First-principles data

Within r²SCAN+D3(BJ), monoclinic Zr2TiVTe8 in C2/m is found to have a volume per atom of 28.4 Å³/atom.

orthorhombic CdZnSn2Sb4 in Ama2 was studied in DFT-PBEsol, where its volume per atom equals 32.7 Å³/atom.

orthorhombic TaW3Mo8 in Immm was studied in DFT-PBEsol, where its volume per atom equals 15.6 Å³/atom.

Within DFT-PBEsol, cubic ordered GaP0.25Sb0.75 in P-43m is found to have a volume per atom of 26.2 Å³/atom.

orthorhombic BeZnSe2 in Pmc21 was studied in DFT-r2SCAN, where its volume per atom equals 19.8 Å³/atom.

Within DFT-r2SCAN, monoclinic CsSbF4 in C2 is found to have a volume per atom of 22.0 Å³/atom. As measured, CsSbF4 (Pbam) has a volume of 20.03 Å³/atom (diffraction).

Within PET-OMAD-S (machine-learned potential), rhombohedral KRhSe2 in R3m is found to have a volume per atom of 22.3 Å³/atom.

Within PET-OMat-S (machine-learned potential), tetragonal CeMnFeGe2 in I-4m2 is found to have a volume per atom of 17.1 Å³/atom.